Calculated properties

* Ta3Nb2Fe (Cmmm), spins ferromagnetic: HSE06 net moment 0.2 μB/atom
* cubic BaSrTaNbO₆ (F4̄3m, #216): MACE-MPA-0 (machine-learned potential) volume 14 Å³/atom
* monoclinic C₁₀H₁₀F₆IN₂P (C2/m, #12): LDA theoretical band gap 3.4 eV
* 4H-GaSe, +4.5% shear strain between [1-100] and [11-20]: HSE06+D3(BJ) theoretical band gap 1.7 eV; vs experiment: GaSe (P63mc): band gap 3.5 eV (film, 1 layer, 77 K, scanning tunnelling spectroscopy)